First-principles data

[HSE12] trigonal HfTi4Te10 in P-3m1, no. 164: calculated band gap = 0.00 eV
[HSE06] Ca2MnSbO6 in C2/m (remark: not the ground state): calculated band gap = 2.58 eV
[r2SCAN] rhombohedral In4NAs2Sb in R3m, no. 160, -3% uniaxial deformation along [0001], cell otherwise fixed: calculated band gap = 0.00 eV
[PBE0] Ag2CdSiSe4 in I-42m (remark: doubtful): calculated band gap = 2.05 eV
[HSEsol] Ag2Cu3 in R-3m, on the lattice of Rh2Cu3: calculated band gap = 0.00 eV
[LDA] Zr4Ag3Pd5Sn4 in P-43m: calculated band gap = 0.00 eV
[ωB97X] BeCdHgSe3 in P3m1, -0.5% biaxial strain in the (0001) plane: calculated band gap = 5.61 eV
[r2SCAN] hexagonal InAl2C in P63/mmc, no. 194: calculated band gap = 0.00 eV
[WC] orthorhombic Mg2Cd2ZnSe5 in Imm2, no. 44: calculated band gap = 1.39 eV
[HSE06] cubic CaAlBr6 in Fm-3m, no. 225: calculated band gap = 0.00 eV
[PBEsol+D3(BJ)] tetragonal SeO2 in I41/amd, no. 141: calculated band gap = 0.28 eV
[r2SCAN+rVV10] trigonal Cs2CuNiCl6 in P-3m1, no. 164: calculated band gap = 0.00 eV
[HSE06] CdHg2Zn2S5 in R3m: calculated band gap = 1.25 eV
[HSE06] rhombohedral BiFeO3, applied [0001]–[11-20] shear of +3.6%: calculated band gap = 3.50 eV
[HSE06] monoclinic InGaAl8As4P6 in Pm, no. 6, under biaxial strain of -0.75% in the (001) plane: calculated band gap = 1.99 eV
[HSE06+D3] trigonal CaAl2SnO6 in P-3m1, no. 164: calculated band gap = 2.36 eV
[PBEsol] Co3Ru7 in C2/m, on the lattice of Co3Ni7: calculated band gap = 0.00 eV
[LDA] orthorhombic Ta5NbMo6 in Immm, no. 71, under biaxial strain of -3% in the (100) plane: calculated band gap = 0.00 eV
[PBE0] orthorhombic Sn4S3Se in Amm2, no. 38, pressure: 3 GPa: calculated band gap = 0.87 eV; vs observed: SnS0.75Se0.25 (alloy, orthorhombic, Pnma): smallest direct gap 1.2 eV (film, UV-Vis transmission)
[BLYP] tetragonal Fe5Ni3 in I4/mmm, no. 139: calculated band gap = 0.00 eV
[HSE06+D3(BJ)] triclinic C8H7ClO2Ru in P-1, no. 2, under biaxial strain of +1% in the (001) plane: calculated band gap = 3.98 eV
[LDA] tetragonal LiAgIn2Se4 in I-4, no. 82: calculated band gap = 0.68 eV
[AM05] triclinic Mg2CdAs2O8 in P-1, no. 2, using the Mg2CuAs2O8 cell parameters: calculated band gap = 2.73 eV
[HSE06] rhombohedral CdGeO3 in R-3c, no. 167: calculated band gap = 2.87 eV
[PBEsol+DMFT] Sr2Cu3O5 in Immm, -2.25% biaxial strain in the (001) plane, other dimensions held: calculated band gap = 0.00 eV
[HSE06] zircon GdVO4, under uniaxial strain of +0.5% in the [110] direction: calculated band gap = 4.44 eV
[HSE06] Nb2MoSe4Te2 in P3m1: calculated band gap = 0.00 eV
[r2SCAN] monoclinic HfZrTi2Si8 in Pm, no. 6: calculated band gap = 0.00 eV
[r2SCAN] orthorhombic CrTiTaC3 in Imm2, no. 44: calculated band gap = 0.00 eV
[HSE06] tetragonal DyMoO4 in I41/amd, no. 141 (remark: doubtful): calculated band gap = 1.44 eV
[HSE06+D3] C4H12Br4CuN2 in C2/c, at 3 GPa: calculated band gap = 2.07 eV
[HSE06] Ga6PSb5 in Pmmm, on the lattice of In6PSb5: calculated band gap = 0.00 eV